Computed values

- beta-MoGe2 in I4/mmm: DFT (r2SCAN) volume 15.0 Å³/atom; vs lab value: MoGe2 (Pnma): volume 15.65 Å³/atom (diffraction)
- tetragonal Ta2Ge in I4/mcm: DFT (r2SCAN) volume 16.7 Å³/atom
- monoclinic SrCa3Ti4O12 in Pm: hybrid DFT (HSE06) highest Γ-point phonon frequency without LO–TO splitting (HSE06) 841 cm-1, band strength A of the most intense infrared absorption with the HSE06 hybrid functional 9842 km/mol per formula unit, ΣI_IR/V (all modes, HSE06) 163.91 km/mol per Å³, relative contribution of the most intense peak to the total infrared intensity at the HSE06 level 27 %
- rhombohedral ordered Ga0.5Al0.5Sb in R3m, temperature: 300: DFT-PBEsol κ_L in the highest-conductivity direction (BTE, PBEsol, 300 K) 32.55 W/m·K, average lattice thermal conductivity of the isotopically pure crystal at 300 K (BTE, PBEsol) 32.32 W/m·K, PBEsol-BTE ratio of four-phonon to total scattering for heat-transporting modes at T = 300 K 23.8 %, PBEsol BTE phonon MFP at 50% thermal conductivity accumulation at 300 K 766.2 nm, κ_L along a at 300 K (PBEsol, phonon BTE) 32.55 W/m·K, b-axis lattice thermal conductivity κ_lat at 300 K (PBEsol, phonon BTE) 32.55 W/m·K
- Li2ZnSiO4 in Pmn21: r2SCAN+U, of the electrons alone, at long wavelengths linear birefringence 0.067, refractive index n 1.692
- Y6IrSe5 in C2/m: r2SCAN+rVV10 B_0 68 GPa
- hexagonal Ba3BiBO3 in P6_3/mmc, temperature: 900, bands: hse06, carriers: holes, doping: 19: phonons at Γ and the response to a field (r2SCAN+rVV10) ε_static as supplied to AMSET 12.9, effective polar-mode energy E_po 27 meV
- La2Rh3Bi2 in I213: r2SCAN+rVV10 shear modulus 29 GPa, Young's modulus of elasticity 77 GPa
- rhombohedral ScAlO3 in R-3: DFT (r2SCAN) theoretical bandgap energy 5.04 eV
- wurtz-stannite Cu2HgSiS4: Boltzmann equation in r2SCAN wave-like tunneling fraction of the lattice thermal conductivity at 300 K calculated with r2SCAN 9.90 %, κ_L anisotropy (max/min) at 300 K from the r²SCAN phonon BTE 1.46, lattice contribution to the thermal conductivity along the least conducting axis at 300 K, calculated by solving the BTE with the r²SCAN functional 1.18 W/m·K, mean fractional phonon linewidth ⟨Γ/ω⟩ at T = 300 K from r²SCAN 4.1 %, average κ_L at 300 K (BTE, r2SCAN) 1.47 W/m·K
- trigonal HgBi2 in P-3m1: DFT-PBEsol shear modulus 12 GPa, Young's modulus of elasticity 32 GPa
- tetragonal Y4Ge2N in I4/mmm: DFT (r2SCAN) formation enthalpy -1.15 eV/atom
- monoclinic BaCuCl3 in P2_1/c: r2SCAN+rVV10 magnetic moment 0.00 μB/atom
- rhombohedral Hf2Te3 in R-3: r2SCAN, from the Fermi surface mean free-carrier plasma frequency ω_pl 2.65 eV
- cubic Si3As4 in P-43m: derived from AMSET without the carriers' screening of phonons (r2SCAN's bands fitted to HSE06's, with spin-orbit coupling), and from the phonons' Boltzmann equation (r2SCAN+rVV10) peak p-type ZT at 600 K with the lattice thermal conductivity scaled from 300 K 0.621
- NaCr3O8 in C2/m: Meep, on r2SCAN+U with the gap of HSE06 extinction ratio of the wire grid at 248 nm 26.9 dB, wire-grid polarizer transmittance at 248 nm 48 %
- Nb2Mn3Ir in P63/mmc, j: 1.0, double counting: fixed, bands: r2scan, kelvin: 600: r2SCAN+DMFT at 600 K with J = 1 eV and a fixed double counting relative change in resistivity for a tenfold reduction in the assumed scattering rate 3 %, DMFT power factor in the paramagnetic state at 600 K 0.2 μW/(cm K²), paramagnetic DMFT electronic thermal conductivity at 600 K 12.7 W/m·K
- orthorhombic MgSiN2, temperature: 300, grain: 1000: Boltzmann equation in the hybrid HSE06 average κ_L at 300 K (HSE06, BTE) 58.49 W/m·K, min. principal κ_L (300 K, BTE, HSE06) 53.50 W/m·K, ratio of maximum to minimum directional lattice thermal conductivity at 300 K from the Boltzmann transport equation with HSE06 1.14, average phonon linewidth as a percentage of frequency at 300 K from a BTE calculation at the HSE06 level 0.42 %, relative weight of the Wigner coherence term in κ_lat at 300 K (BTE with the HSE06 hybrid functional) 0.54 %, average lattice thermal conductivity at 300 K for a grain size of 1000 nm (BTE, HSE06) 43.84 W/m·K; vs lab value: thermal conductivity 23 W/(m K) (ceramic, 300 K)
- hexagonal ScCu3Al2 in P6_3/mmc: isotropic Eliashberg theory in r2SCAN superconducting critical temperature T_c (isotropic Migdal–Eliashberg, r2SCAN, with any spin–orbit coupling correction) 0.0 K
- orthorhombic Ba7Al4Ge9 in Fmm2, (130) slab: DFT (r2SCAN) work function Φ 3.34 eV
- MgAl2Te4 in I-4: hybrid DFT (HSE06) theoretical bandgap energy 2.93 eV
- tetragonal AgZn2InS4 in I-42m: strained cells' levels (r2SCAN, without spin-orbit coupling) electron DP constant 5.2 eV
- orthorhombic Ge2Po in Cmcm: r2SCAN+D4 B_0 39 GPa
- monoclinic ordered Mg0.25Cd0.25Zn0.5O in Pc, temperature: 900, bands: hse06, carriers: electrons, doping: 19: perturbation theory (r2SCAN) high-frequency dielectric constant used as input to AMSET 4.1
- monoclinic B2S2O9 in C2: r2SCAN+rVV10 shear modulus 42 GPa, Young's modulus of elasticity 94 GPa
- orthorhombic Sc3Al2B2 in Cmmm, (061) slab: DFT (r2SCAN) work function Φ 3.65 eV
- rutile PdF2: hybrid DFT (HSE06) magnetic moment 0.00 μB/atom
- hexagonal ScPtIn in P-62m: r2SCAN, for the best-conducting or the mean polarisation (remark: above a zero of ε1 at 1.15 eV that is too damped to count) energy of the lowest-lying plasmon mode for the most conducting or the mean polarization 11.78 eV
- trigonal Mg2Pd3Sb in P-3m1, (11-20) slab: DFT (r2SCAN) surface energy σ 0.90 J/m2
- tetragonal Ti2TcIn in P4/mmm: r2SCAN with the coupling to phonons r2SCAN electronic specific heat coefficient γ, including any spin-orbit correction 3.60 mJ/(mol K²)
- tetragonal TiCuSiAs in P4/nmm: DFT (r2SCAN) shear modulus 77 GPa, Young's modulus of elasticity 194 GPa
- orthorhombic BeGeN2 in Pna2_1, (120) slab: DFT (r2SCAN) surface energy σ 2.09 J/m2